DFT results

1. zinc-blende gallium arsenide in F-43m, (001) in-plane biaxial strain of -3%: bond-order (force field) atomic volume 22 Å³ per atom [experiment: unstrained GaAs (F-43m): volume 22.59 Å³/atom (diffraction)]
2. GaAl2PAs2 in P3m1, 6 GPa: PBEsol (remark: without LO-TO splitting) highest phonon wavenumber at q = 0 (without LO–TO splitting) 451 cm⁻¹
3. FePtNiGa in F-43m: MACE-MPA-0 (machine-learned potential) enthalpy of formation -0.3 eV/atom
4. Pt8GeSi7 in Pm: PBEsol atomic volume 15 Å³ per atom
5. cubic perovskite YAlO3 in Pm-3m: PW91 computed minimum vertical band gap 3.465 eV
6. In2PSb in P3m1, +1.5% uniaxial strain along [0001], other dimensions held: SevenNet-l3i5 (machine-learned potential) (remark: without LO-TO splitting) highest phonon wavenumber at q = 0 (without LO–TO splitting) 296 cm⁻¹
7. bismuth in Fm-3m: r2SCAN+rVV10 atomic volume 31 Å³ per atom [experiment: Bi (R-3m): volume 35.38 Å³/atom (diffraction)]
8. PdAu6CoIn2 in P3m1: PBE (remark: not the ground state) enthalpy of formation 0.0 eV/atom
9. ScTi2FeO6 in R3: MACE-MPA-0 (machine-learned potential) lowest ω_opt(Γ) (< 0 if imaginary) 130.3 cm⁻¹
10. SiGe3 in P-6m2, -1% uniaxial strain along [1-100]: Tersoff (force field) strain-induced change in total energy 0.996 meV atom⁻¹, uniaxial tensile stress (negative in compression) -1.449 GPa
11. RbHSO4 in P21/c: MACE-MPA-0 (machine-learned potential) (remark: without LO-TO splitting) highest phonon wavenumber at q = 0 (without LO–TO splitting) 2839 cm⁻¹
12. Hg2MgTe3 in P3m1: MACE-MPA-0 (machine-learned potential) enthalpy of formation -0.4 eV/atom
13. SnGeSi6 in Pm, -0.75% uniaxial strain along [010]: PET-MAD-S 1.6 (machine-learned potential) strain-induced change in total energy 0.491 meV atom⁻¹, uniaxial tensile stress (negative in compression) -0.917 GPa
14. GaAl2N3 in Immm, +2% biaxial strain in the (001) plane: HSE06@PBE computed band gap 3.5 eV [experiment: GaAl2N3 (alloy, P63mc): band gap 4.87 eV (film, optical transmittance and reflectance)]
15. K3S2O in P3, +0.8% biaxial strain in the (0001) plane: PBE electron band mass 0.47 m_e
16. TaWCrC in P-3m1: PET-OMat-S (machine-learned potential) enthalpy of formation 0.0 eV/atom